Co₆FePt [No. 123] was studied in PBE, where its net spin moment equals 1.6 μ_B/atom.
Cr₅I₄P₄ [No. 156] (+3% biaxial strain in the (0001) plane) was studied in r2SCAN, where its net spin moment equals 1.1 μ_B/atom.
Within PBEsol, Mn2CoNi [Pmmm] (-1% biaxial strain in the (001) plane) is found to have a net spin moment of 0.0 μ_B/atom.
Within PBE+U, Ca7NiPt2O12 [R32] is found to have a net spin moment of 0.1 μ_B/atom.
CoRh [No. 166] (at 8 GPa) was studied in r2SCAN, where its net spin moment equals 1.4 μ_B/atom.
HfO₈V₂W [No. 65] (on the lattice of WTiV2O8) was studied in LDA, where its net spin moment equals 0.2 μ_B/atom.
Within PBEsol, CoNiO₃ [No. 148] (-3% biaxial strain in the (0001) plane) is found to have a net spin moment of 0.2 μ_B/atom.
Within PBEsol, Fe₂SiSn [No. 187] (on the lattice of Fe2SnGe) is found to have a net spin moment of 0.7 μ_B/atom.
Cs₃F₇Fe₂ [No. 139] was studied in PBE+U, where its net spin moment equals 0.0 μ_B/atom.
Within PBE, MnPd₂Sb [No. 123] (spins alternating (001) planes) is found to have a net spin moment of 0.0 μ_B/atom. Experiment gives MnPd2Sb (Fm-3m) a saturation moment per atom of 1.1 μB (powder).
Within r2SCAN, a sheet of CoBr2 (on the lattice of CoCl2) is found to have a net spin moment of 1.0 μ_B/atom.
Within HSE06, NbO₂Se₂V [No. 65] is found to have a net spin moment of 0.0 μ_B/atom.